Computed values

Nb5MnRh4 [P4/mmm] | HISS | electronic density of states near the Fermi level (within about 0.2 eV): 0.472 states/eV per atom
Cu₂Fe₃ [P3̄m1] | MACE-MPA-0 (machine-learned potential) | elastic stiffness coefficient c44: 31.28 GPa | Hill-averaged Poisson ratio: 0.389 | polycrystalline longitudinal elastic wave velocity vl: 4.819 km s⁻¹ | aggregate shear-wave velocity VS: 2.057 km s⁻¹ | θD^el: 290.8 K
Al₂AsGaP₂ [I4mm] | GFN1-xTB (tight binding) | bulk modulus: 84 GPa
C20H16Br4FeS8Se8 [P-1], -1.6% biaxial strain in the (010) plane | r²SCAN+D3(BJ) | magnetic moment: 0.08 μB/atom
Ca3Mg [Cmcm] | MEAM (force field) | average volume per atom: 37.0 Å³/atom
AlPd₈ [I4/mmm] | DFT (PBEsol) | average volume per atom: 14.4 Å³/atom
Fe₃HoZn₂ [P6/mmm] | PBEsol+U | electronic density of states near the Fermi level (within about 0.2 eV): 0.845 states/eV per atom | spin polarization near EF: -29.59 % | maximum local spin moment: 3.838 μ_B
ordered Ga₀.₂In₀.₈As₀.₄Sb₀.₆ [I4̄m2], +3% uniaxial strain along [100], other dimensions held | vdW-DF2 | E_strain: 4.995 meV per atom | longitudinal stress in uniaxial tension (+) or compression (−): 1.541 GPa
bismuth disulfide (BiS₂) [C2/m], at 2 GPa | hybrid DFT (HSE06) | calculated band gap Eg: 1.71 eV [experimental value: BiS2 (C2/m) at ambient pressure: optical gap = 1.1 eV (at an unstated temperature, by UV-Vis-NIR spectroscopy)]
C₅FeO₅ [C2/c] | r²SCAN0 | calculated smallest valence-to-conduction band gap at the same k-point: 5.878 eV
Ni₂Pt₅ [I4/mmm] | MS-PBEl | magnetic moment: 0.30 μB/atom
CoCuPdPt [P4mm], spins parallel | DFT (PBEsol) | electronic density of states near the Fermi level (within about 0.4 eV): 0.881 states/eV per atom | spin polarization near EF: -48.03 % | maximum local spin moment: 1.939 μ_B